First-principles data

monoclinic BiBaO₃ (space group C2/m) by HLE17 -> calculated energy band gap 0.34 eV
AlIn₂N₃ (space group P3̄m1), at 6 GPa by r2SCAN-L -> calculated energy band gap 1.57 eV
NiCo₇Ti₄ (space group P2/m), at 5 GPa by HSE06 -> calculated energy band gap 0.00 eV
ScLaO₃ (space group P2₁/m) by evGW0@r2SCAN -> calculated energy band gap 5.54 eV [experimental value: ScLaO3 (Pnma): band gap = 6.0 eV (onset of optical conductivity)]
CrVO4-type TlPO₄ by DD-r2SCANH -> calculated energy band gap 3.59 eV
PtFrCl₆ (space group R3̄m) by optB88-vdW -> calculated energy band gap 0.00 eV
Ta2NbSi3C6 (space group P3m1) by HSE12s -> calculated energy band gap 0.00 eV
Sn₂Co₂Si (space group P3̄m1) by HISS -> calculated energy band gap 0.00 eV
BeZnCd4S6 (space group Cm) by HSE06 -> calculated energy band gap 2.79 eV
scheelite-type VScO₄, +0.75% biaxial strain in the (001) plane by GW (G0W0 from r2SCAN) -> calculated energy band gap 4.06 eV [experimental value: unstrained VScO4 (I41/amd): optical gap = 3.49 eV (77 K, lowest band of the luminescence excitation spectrum)]
Ta₂CaBa₃O₉ (space group P3̄m1) by DD-r2SCANH -> calculated energy band gap 5.84 eV
SnAu (space group Fm3̄m) by LDA (VWN) -> calculated energy band gap 0.00 eV [experimental value: SnAu (B8_1, P63/mmc): band gap = 0 eV (a metal, no gap)]
ZrSi₂C₃ (space group Imm2) by vdW-DF -> calculated energy band gap 0.63 eV
Ti2Nb4N3 (space group Cm) by HSE06 -> calculated energy band gap 0.00 eV
Hg₄CdTe₅ (space group Imm2) by HSE06 -> calculated energy band gap 0.17 eV [experimental value: Hg0.8Cd0.2Te (alloy, F-43m): band gap = 0.16 eV (298 K, optical absorption)]
Zn₂HgCdSe₄ (space group P4̄2m), on the lattice of CdHgZn2S4 by r2SCANh -> calculated energy band gap 1.71 eV